Compound & Symmetry & Case & Method & Remark & Result & experiment \\
\hline
GeI2 & Pnma & - & HSE06 & - & calculated smallest direct gap 2.42 eV & GeI2 (P-3m1): band gap 2.59 eV (optical measurement) \\
Sb2TeCl & R-3m & - & r²SCAN+rVV10 & - & atomic volume 32.3 Å^3/atom & - \\
gamma-silver iodide & - & - & r²SCAN+D4 & - & net magnetization 0.00 μ_B/atom & - \\
Ni$_{2}$RuBe$_{2}$ & #139 & - & r²SCAN & the magnetic order is undecided & net magnetization 0.33 μ_B/atom & - \\
HgPd$_{2}$Te$_{3}$ & #164 & - & phonons alone in r²SCAN, at 300 K & - & electron mean free path λ at 300 K (r2SCAN) 7.6 nm & - \\
MgSe$_{2}$ & #58 & - & TASK & - & calculated direct–fundamental bandgap difference (TASK) 0.04 eV & - \\
Ta$_{2}$W$_{5}$Ru & #123 & wavelength: 633, thickness: 10 & PBE & - & volume-normalized absorption cross-section of a small spherical particle in water, averaged over λ = 700–1350 nm 3.7 μm² per μm³; mean interband contribution to Im ε between 800 and 2500 nm 58.5 & - \\
Ge$_{2}$TeSe & #166 & - & r²SCAN+rVV10 & - & net magnetization 0.00 μ_B/atom & - \\
Ag2Te3 & C2 & - & r²SCAN+rVV10 & - & net magnetization 0.00 μ_B/atom & - \\
BaAc$_{2}$Te$_{2}$Se & #71 & - & r²SCAN+rVV10 & - & spectral width of the transparent region above the lowest plasmon frequency 1.30 eV; width of the energy window where the principal components of Re ε differ in sign 0.00 eV; chroma in the L*a*b* color space 17; lightness L* 33; red–green coordinate a* 7; b* (yellowness/blueness) -15 & - \\
Ba$_{2}$LaGaO$_{5}$ & #57 & - & r²SCAN & - & net magnetization 0.00 μ_B/atom & - \\
Li$_{2}$InSn & #225 & - & PET-MAD, harmonic (on a structure that the potential relaxed and DFT didn't) & - & lowest Γ-point optical phonon frequency from a machine-learned potential (negative if imaginary) 75 cm^-1; highest Γ-point phonon frequency without LO-TO splitting (machine-learning potential) 296 cm^-1; MLIP-predicted frequency of the softest cell-doubling mode (negative for an unstable mode) -25 cm^-1; frequency of the most unstable phonon mode with a machine-learned interatomic potential (negative, or 0 if all modes are stable) -25 cm^-1; upper limit of the phonon spectrum predicted by an ML potential 327 cm^-1 & - \\
YAlC & Cmcm & - & r²SCAN & - & current spin polarization P (majority minus minority) 0.0 %; minimum plasma frequency over all directions 2.22 eV; intraband plasma frequency maximised over crystal directions 3.35 eV; resistivity scaling figure of merit ρ$_{0}$ × λ 42.8 10⁻¹⁶ Ω m²; ρ$_{0λ}$ along the optimal transport axis 30.0 10⁻¹⁶ Ω m²; resistivity times electron mean free path along the axis where the product is largest 58.4 10⁻¹⁶ Ω m² & - \\
Ca$_{2}$InN & #63 & - & r²SCAN+rVV10 & - & ρ 4.01 g/cm^3; energy relative to competing phases -17 meV atom⁻¹; E$_{coh}$ 3.84 eV/atom; density of states at the Fermi level 0.28 per eV per atom & Ca2InN (orthorhombic): density 3.915 g/cm³ (single crystal, 160 K, X-ray density from lattice parameters) \\
tetragonal barium peroxide & #139 & - & HSE06 & - & atomic volume 16.6 Å^3/atom & volume 16.52 Å³/atom (diffraction) \\
MgTlSb & #189 & - & r²SCAN & - & ρ 6.82 g/cm^3; energy relative to competing phases 123 meV atom⁻¹; E$_{coh}$ 2.31 eV/atom; density of states at the Fermi level 0.27 per eV per atom & - \\
rhombohedral CsTlI₂F₄ & R3̄m & - & r²SCAN & without LO-TO splitting & highest Γ-point phonon frequency 454 cm^-1 & - \\
LaBiOS$_{2}$ & #129 & - & r²SCAN+rVV10 & - & electron effective mass 0.21 mₑ & - \\
AgBi$_{2}$S$_{3}$Br & #11 & - & r²SCAN+rVV10 & - & atomic volume 25.3 Å^3/atom & - \\
LiPdTe & F-43m & - & r²SCAN with the coupling to phonons & - & linear specific heat coefficient at the r2SCAN level 5.56 mJ/(mol K²) & - \\
KAu2Zn3 & P6/mmm & - & r²SCAN & - & formation enthalpy -0.23 eV/atom & - \\
GdOsH$_{3}$ & #221 & element: H & a learned potential, harmonic, on a structure that the potential relaxed and DFT didn't & - & lowest Γ-point optical phonon frequency from a machine-learned potential (negative if imaginary) 98 cm^-1; highest Γ-point phonon frequency without LO-TO splitting (machine-learning potential) 1256 cm^-1; MLIP-predicted frequency of the softest cell-doubling mode (negative for an unstable mode) -26 cm^-1; frequency of the most unstable phonon mode with a machine-learned interatomic potential (negative, or 0 if all modes are stable) -26 cm^-1; upper limit of the phonon spectrum predicted by an ML potential 1504 cm^-1 & - \\
CuSiP2 & I-42d & - & r²SCAN & - & resistivity ρ at 300 K 42.2 micro-ohm cm & - \\
Na4BaAs2 & R-3m & start: r²SCAN & GW (G0W0 from r²SCAN) & - & calculated energy band gap 1.64 eV & - \\
BiSb$_{3}$O$_{6}$ & #8 & - & rev-vdW-DF2 & - & net magnetization 0.00 μ_B/atom & - \\
LiPt2Al4 & R-3m & - & r²SCAN & - & lowest of the three principal plasma energies 7.35 eV; solar absorption efficiency of a flat surface 22 %; localized surface plasmon resonance quality factor −ε$_{1}$/ε$_{2}$ at 800 nm 4.50; R(800 nm) 92 %; visible light transmission (VLT) at 10 nm film thickness 68 %; absolute reflectance anisotropy between polarizations at 800 nm 1 points & - \\
Li$_{9}$B$_{3}$Sb$_{2}$ & #12 & - & a learned potential, harmonic, on a structure that the potential relaxed and DFT didn't & - & lowest Γ-point optical phonon frequency from a machine-learned potential (negative if imaginary) 31 cm^-1; highest Γ-point phonon frequency without LO-TO splitting (machine-learning potential) 1416 cm^-1; MLIP-predicted frequency of the softest cell-doubling mode (negative for an unstable mode) -55 cm^-1; frequency of the most unstable phonon mode with a machine-learned interatomic potential (negative, or 0 if all modes are stable) -66 cm^-1; upper limit of the phonon spectrum predicted by an ML potential 1507 cm^-1 & - \\
TlHgTaF6 & F-43m & - & r²SCAN & - & net magnetization 0.00 μ_B/atom & - \\
AgSrN & P42/mmc & - & PBE & - & ρ 5.75 g/cm^3; energy relative to competing phases 178 meV atom⁻¹; E$_{coh}$ 3.36 eV/atom; density of states at the Fermi level 0.02 per eV per atom & - \\
Sr$_{2}$NbO$_{4}$ & #123 & wavelength: 633, thickness: 10 & r²SCAN+rVV10 & - & red–green coordinate a* 48; b* (yellowness/blueness) -8; chroma in the L*a*b* color space 49; solar absorption efficiency of a flat surface 51 %; visible light transmission (VLT) at 10 nm film thickness 97 %; width of the energy window where the principal components of Re ε differ in sign 0.65 eV & - \\
SrGeF & #166 & - & r²SCAN & - & ion-clamped dielectric constant (r²SCAN) 8.43 & - \\
Na2AuSb & Cmcm & - & r²SCAN & - & net magnetization 0.00 μ_B/atom & - \\